crystal; space group; case; method; remark; top optical phonon [cm-1]; experimental value
ReSSe; P6_3mc; -; PBE+D3(BJ); without LO-TO splitting; 362; -
Al2PAs; R3m; -2.4% biaxial strain in the (0001) plane; GGA-PBE; without LO-TO splitting; 425; -
CsLa2CAs; P4mm; -; GGA-PBEsol; without LO-TO splitting; 205; -
yttrium tantalate; P-4m2; -; SevenNet-l3i5+D3(BJ) (machine-learned potential); without LO-TO splitting; 672; YTaO4 (C2/c): highest zone-centre phonon 825 cm⁻¹ (powder, Raman at room temperature)
ordered Cd0.25Zn0.75S0.75Se0.25; Cm; -; PET-MAD-S 1.6 (machine-learned potential); without LO-TO splitting; 328; -
LiInCl4; R-3m; -; PET-OMat-S+D3(BJ) (machine-learned potential); without LO-TO splitting; 345; -
Ta2CN; P-6m2; -1.2% uniaxial strain parallel to [0001]; SevenNet-0 (machine-learned potential); without LO-TO splitting; 607; -
lead metagermanate; R32; -; MACE-MPA-0 (machine-learned potential); without LO-TO splitting; 638; -